C6H8N2O (P21/c): theory against experiment

Volume: calculated: r2SCAN+rVV10 8.74 Å³/atom | expt.: 9.62 Å³/atom (293 K, diffraction); 9.36 Å³/atom (297 K, diffraction)